At the PBEsol level, ordered Hg$_{0.5}$Zn$_{0.5}$Al$_{3}$ (P4/mmm) shows a formation energy of 0.1 eV per atom. According to PBEsol, ordered Hf$_{0.25}$Zr$_{0.75}$O$_{2}$ (I$\bar{4}$2m) has a formation energy of -3.6 eV per atom. According to revPBE, SrPbTi$_{2}$O$_{6}$ (Amm2) has a formation energy of -2.7 eV per atom. According to rev-vdW-DF2, ordered Ti$_{0.5}$Zr$_{0.5}$C (P4/mmm) has a formation energy of -0.9 eV per atom. At the AM05 level, MgCuO2 (P-6m2) shows a formation energy of -1.5 eV per atom. At the PBEsol level, Au$_{10}$InBi (C2) shows a formation energy of 0.0 eV per atom. According to PBE+D3(BJ), AsSbSe$_{2}$Te (P2/m) has a formation energy of -0.1 eV per atom. According to MS2, YScSi$_{2}$O$_{7}$ (C2) (remark: doubtful: it includes the strain energy of another functional's geometry) has a formation energy of -3.4 eV per atom. According to LDA, HfZrSn$_{2}$O$_{8}$ (I$\bar{4}$) (remark: doubtful: it includes the strain energy of another functional's geometry) has a formation energy of -2.9 eV per atom. At the PBE+U level, MnTaF$_{6}$ (P4$_{2}$/mcm) shows a formation energy of -3.1 eV per atom. According to PBE, Pd$_{3}$Au$_{3}$Sn$_{2}$ (Pmm2) has a formation energy of -0.2 eV per atom. At the PET-MAD-S 1.6+D3(BJ) (machine-learned potential) level, ordered GaSe$_{0.75}$S$_{0.25}$ (P3m1) shows a formation energy of -0.7 eV per atom. According to revTPSS, TiO$_{2}$(B) (remark: doubtful: it includes the strain energy of another functional's geometry) has a formation energy of -3.0 eV per atom. When TiO2 (phase not stated) is measured, the formation enthalpy is -944.7 kJ/mol (298 K). According to LDA, Pb$_{2}$ZrTiO$_{6}$ (Pmm2) has a formation energy of -2.8 eV per atom. At the SCAN level, bismutocolumbite (BiNbO$_{4}$) (remark: doubtful: it includes the strain energy of another functional's geometry) shows a formation energy of -2.3 eV per atom. At the PBEsol level, beta-WSi$_{2}$ (remark: doubtful: it includes the strain energy of another functional's geometry) shows a formation energy of -0.4 eV per atom. As measured, WSi2 (tetragonal, I4/mmm) has a formation enthalpy of -91.5 kJ/mol. At the PET-OMAD-S (machine-learned potential) level, GaInSb2 (P3m1) shows a formation energy of -0.1 eV per atom. According to PBEsol, RuTaCN (P6$_{3}$mc) has a formation energy of -0.1 eV per atom. At the PBEsol level, GeC$_{3}$O$_{8}$ (C2) shows a formation energy of -1.1 eV per atom. According to r2SCAN, Sr$_{2}$TiRuO$_{6}$ (I4/m) (remark: doubtful: it includes the strain energy of another functional's geometry) has a formation energy of -2.8 eV per atom. According to PET-OMat-S (machine-learned potential), Cd4SeTe3 (Cm) (Cm order with 46% unlike pairs) has a formation energy of -0.5 eV per atom. At the PBEsol level, SnCu (R$\bar{3}$m) shows a formation energy of 0.1 eV per atom. According to WC, Cu2ZnSnS4 (Pmn21) (remark: doubtful: it includes the strain energy of another functional's geometry) has a formation energy of -0.5 eV per atom. Experimentally, Cu2ZnSnS4 (I-4) has a formation enthalpy of -468 kJ/mol, or -0.606 eV per atom (at 298 K, by reaction calorimetry from simple sulphides). According to WC, SnBiSbTe$_{4}$ (I$\bar{4}$m2) (remark: doubtful: it includes the strain energy of another functional's geometry) has a formation energy of -0.1 eV per atom.